Computed values

Calculations on Zr2CAs (P63/mmc) (on the lattice of Ti2CAs) with DFT (PBEsol) yield an e-ph resistivity at 300 K (I ∥ ab) of 26.41 μΩ·cm, a c-axis ρ_e-ph at 300 K of 10.27 μΩ·cm, an electron-phonon coupling constant λ of 0.402 and an electron mean free path at 300 K of 7.428 nm.
With HSE12s, we obtain for NiAs-type titanium monoarsenide (+1.5% shear deformation between [11-20] and [1-100]) a computed energy band gap of 0.00 eV.
With DFT (PBEsol), we obtain for silicon(IV) oxide (C2221) (2 GPa) a Debye temperature Θ_D from the average sound velocity of 436.3 K. Experimentally, SiO2 (alpha-quartz, P3121) at ambient pressure has a Debye temperature of 572 K (single crystal, 298 K, from elastic constants).
With DFT (r2SCAN), we obtain for barium hexafluorostannate (Fm-3m) (remark: without LO-TO splitting) a highest phonon wavenumber at q = 0 (without LO–TO splitting) of 602 1/cm.
With rVV10, we obtain for sulfuryl dichloride (Fdd2) (2 GPa) a frequency of the lowest Γ-point optical mode (negative values denote imaginary frequencies) of -43.46 1/cm.
With hybrid DFT (HSE06), we obtain for CaPdP (P63/mmc) a V/N of 20.0 Å³ per atom.
Calculations on In5Cu (P-3m1) with hybrid DFT (HSE06) yield a frequency of the lowest Γ-point optical mode (negative values denote imaginary frequencies) of 12.99 1/cm.
With DFT-LDA, we obtain for MgTaPt2 (P4/mmm) a density of electronic states g(E) within roughly 0.2 eV on either side of the Fermi level of 0.367 states/eV per atom and a mean magnitude of the group velocity on the Fermi surface of 6.592 10⁵ m/s.
Calculations on ZnHgO2 (C2/c) (ε_biax = -1.5% in the (001) plane) with WC yield a computed energy band gap of 0.87 eV.
Calculations on ScCu2In3 (P6/mmm) with MS-B86bl yield a density of electronic states g(E) within roughly 0.2 eV on either side of the Fermi level of 0.358 states/eV per atom.
With vdW-DF-cx, we obtain for Sr4AgAu3Bi4 (Cm) a density of electronic states g(E) within roughly 0.4 eV on either side of the Fermi level of 0.127 states/eV per atom.
With DFT (PBEsol), we obtain for δ′-NbN (P63/mmc) a density of electronic states g(E) within roughly 0.2 eV on either side of the Fermi level of 0.206 states/eV per atom and a mean magnitude of the group velocity on the Fermi surface of 4.706 10⁵ m/s.
Calculations on TiW (P21/m) with TM yield a V/N of 16.0 Å³ per atom.
Calculations on NaBaSF (P4/nmm) (under uniaxial strain of +3.6% in the [001] direction, other dimensions fixed) with hybrid DFT (HSE06) yield a computed minimum vertical band gap of 4.128 eV.
With DFT (r2SCAN), we obtain for Ti2FeIr2CuGa2 (P-4m2) a volumetric mass density of 11.30 g/cm³, a mean nearest-neighbour distance of 2.592 Å, a lattice constant a of 4.241 Å, a unit cell dimension c of 6.038 Å and an average of the 8 shortest interatomic distances from the Fe site of 2.597 Å.
With DFT (r2SCAN), we obtain for CrAu5 (Cmmm) (ε_biax = -2.25% in the (001) plane) a d_max from Cr to its first coordination shell of 2.910 Å.
With DFT (r2SCAN), we obtain for MoPt2Au2 (P-3m1) a V/N of 16.2 Å³ per atom.
Calculations on BaMgAsCl (P4/nmm) with DFT (r2SCAN) yield a computed minimum vertical band gap of 2.069 eV.
Calculations on ScRh3 (P63/mmc) with hybrid DFT (HSE06) yield a heat of formation of -0.76 eV per atom. In experiments on ScRh3 (Pm-3m), the formation enthalpy is -206.8 kJ/mol, or -0.5358 eV/atom (powder, direct synthesis calorimetry).
With DFT (PBEsol), we obtain for KLaGeF6 (P3) a C13 of 28.35 GPa, a C33 of 95.66 GPa, a C44 of 18.75 GPa, a Poisson's ratio ν_H in the Hill approximation of 0.290, a polycrystalline longitudinal sound velocity of 3.991 km/s and a polycrystalline transverse sound velocity of 2.169 km/s.
With r2SCAN+D3(BJ), we obtain for Ga2S5 (C2/m) (remark: doubtful) a reciprocal of the direction-averaged inverse hole effective mass of 0.907 m_e.
Calculations on Ge5SSe3Te (R3m) with DFT-LDA (remark: without LO-TO splitting) yield a highest phonon wavenumber at q = 0 (without LO–TO splitting) of 244 1/cm.
Calculations on LiAgHgSiSe3Te (P1) with r2SCAN+rVV10 (remark: doubtful: it includes the strain energy of another functional's geometry) yield a heat of formation of -0.49 eV per atom.
With BEEF-vdW, we obtain for Hf2Sn3S4Se6 (P3m1) a computed energy band gap of 0.48 eV.
With optB86b-vdW, we obtain for Mg3Y3PtSi2 (P-62m) a computed energy band gap of 0.00 eV.
Calculations on Ba2SrWO6 (Fm-3m) with r2SCAN+D3(BJ)-ATM yield a computed minimum vertical band gap of 3.320 eV.
Calculations on Ga6P2AsSb3 (P3m1) (uniaxial strain ε = +3.6% along [0001]) with PET-MAD-S 1.6 (machine-learned potential) (remark: without LO-TO splitting) yield a highest phonon wavenumber at q = 0 (without LO–TO splitting) of 337 1/cm.
With HISS, we obtain for In4Sn3Pb (C222) a computed energy band gap of 0.00 eV.
With DFT (r2SCAN), we obtain for CsGaSbH (P3m1) (remark: doubtful: two programs disagree under PBEsol) a mean electronic dielectric constant ε_∞ of 8.314 and a direction-averaged n(0) of 2.884.
With DSH, we obtain for B1 strontium monoselenide (ε_biax = -3.6% in the (001) plane) a computed minimum vertical band gap of 4.125 eV. Experiment gives unstrained SrSe (NaCl type, Fm-3m) a smallest direct gap of 4.47 eV (single crystal, 2 K, direct gap at X point).
Calculations on K2NiF4-type rubidium tetrafluorozincate with DFT (PBEsol) (remark: without LO-TO splitting) yield a highest phonon wavenumber at q = 0 (without LO–TO splitting) of 360 1/cm.
Calculations on BaCuP (I41md) with DFT (r2SCAN) yield a reciprocal of the direction-averaged inverse hole effective mass of 0.465 m_e.